DFT results

## K2ZrTe3O12 in R-3m
r²SCAN results
volume: 15.1 Å³ per atom

## Zr2Ni2As3 in C2/m
r²SCAN results
interband imaginary permittivity ε″ at 3 eV: 14
interband imaginary permittivity ε″ at 5 eV: 11

## Ce2ThS5 in Pnma, #62
r²SCAN results
Th–S nearest-neighbor distance: 2.74 Å
Ce–S nearest-neighbor distance: 2.89 Å

## ErLuAg2O4 in P-3m1, #164
r²SCAN results
remark: 4f levels left out
energy above the ground-state hull: 1 meV/atom
D_calc: 8.18 g cm⁻³

## FePt3 in I4/mmm, #139
r²SCAN results
volume: 14.7 Å³ per atom
observed: FePt3 (Pm-3m): volume = 14.42 Å³/atom (diffraction)

## Sr2Ir3 in Cmce
r²SCAN results
average volume of strontium atoms by Bader partitioning: 18.5 Å^3
average volume of iridium atoms by Bader partitioning: 25.6 Å^3

## Cs2AgU3Se8 in Cm, #8
r2SCAN+rVV10 results
average volume of cesium atoms by Bader partitioning: 39.7 Å^3
average volume of silver atoms by Bader partitioning: 21.2 Å^3
average volume of uranium atoms by Bader partitioning: 20.4 Å^3
average volume of selenium atoms by Bader partitioning: 36.9 Å^3

## ScHf2AlC in P4/mmm, #123
r²SCAN results
C 2p PDOS per atom integrated over occupied states: 3.4
normalized first moment of the occupied C 2p projected density of states about E_F: -3.61 eV

## SrScMg2In4 in R-3m, #166
r²SCAN results
EFG V_zz (Sr): 0.02 ×10²¹ V/m²
EFG V_zz (Sc): -1.61 ×10²¹ V/m²
quadrupole asymmetry parameter for scandium: 0.00
Sc quadrupolar coupling constant C_Q (absolute value): 8.58 MHz
highest NQR transition frequency for Sc: 1.84 MHz
EFG V_zz (Mg): 0.86 ×10²¹ V/m²

## Zr2Pt2Zn3 in C2/m
r²SCAN results
elastic tensor component C11: 214 GPa
elastic tensor component C12: 126 GPa
elastic tensor component C13: 101 GPa
elastic tensor component C22: 240 GPa
elastic tensor component C23: 114 GPa
elastic tensor component C33: 205 GPa

## SrGeF6 (strontium hexafluorogermanate) in R-3m, #166
r²SCAN results
E_f: -3.33 eV atom⁻¹

## CsHgNpTe3 in Cmcm
r2SCAN+rVV10 results
m_h* along c: 0.27 m_0
hole effective mass along a: 0.76 m_0
b-axis hole mass m_h,b: 4.6 m_0

## TiVZn6 in P-6m2, #187
r²SCAN results
mean Bader effective charge Q_B of Ti: 1.23 e
mean Bader effective charge Q_B of V: 0.87 e
mean Bader effective charge Q_B of Zn: -0.35 e

## BaPbGeO4 in P212121, #19
r²SCAN results
shear elastic modulus: 27.9 GPa
E: 71.3 GPa
Poisson coefficient: 0.28
D_calc: 6.53 g cm⁻³
bulk modulus B: 49.7 GPa
elastic anisotropy (universal index): 0.46

## GdTa3O9 in C2/m, #12
r²SCAN results
maximum spin moment within an atomic sphere: 6.89 μB

## C6H10FNO4 in P-1, #2
r2SCAN+rVV10 results
energy above the ground-state hull: 204 meV/atom
energy of cohesion: 4.53 eV atom⁻¹
D_calc: 1.58 g cm⁻³

## Na2CuHgF6 in P21/c
r2SCAN shifted to the HSE06 gap results
n(589 nm) nearly ⊥ bc: 1.53
n (E ∥ b, λ = 589 nm): 1.54
refractive index n for 589 nm light polarised at 5° to the c axis: 1.57

## MgMo2O7 (magnesium dimolybdate) in P21, #4
r²SCAN results
r2SCAN band gap without spin-orbit coupling: 4.03 eV

## LaMgGa4 in P6/mmm, #191
r²SCAN results
EFG V_zz (La): -2.36 ×10²¹ V/m²
quadrupole asymmetry parameter for lanthanum: 0.00
La quadrupolar coupling constant C_Q (absolute value): 11.8 MHz
highest NQR transition frequency for La: 2.52 MHz
EFG V_zz (Mg): -0.47 ×10²¹ V/m²
quadrupole asymmetry parameter for magnesium: 0.00

## Sc5Ru3 in P4/mmm, #123
r²SCAN results
shear elastic modulus: 47.7 GPa
E: 123 GPa
Poisson coefficient: 0.29
D_calc: 5.80 g cm⁻³
bulk modulus B: 90.0 GPa
elastic anisotropy (universal index): 0.71

## ZnNiCoF6 in P-31c, #163
r2SCAN+U results
effective density of states in the valence band at room temperature: 1.3e+21 per cm³
separation of the two highest valence bands in the VBM spin channel: 0.00 eV
ΔE to VB top of opposite spin: 0.72 eV

## VW4Si10 in I4/mmm, #139
r²SCAN results
reflectivity at 450 nm: 49 %
reflectivity at 550 nm: 46 %
reflectivity at 633 nm: 44 %
reflectivity at 650 nm: 44 %

## Y4Ir2Pd in R-3m, #166
r²SCAN results
bulk elastic modulus: 102 GPa

## Y2ZrIn in P4/mmm, #123
r²SCAN results
L* value: 76
color coordinate a*: -3
CIELAB b*: -1
metric chroma C*_ab: 3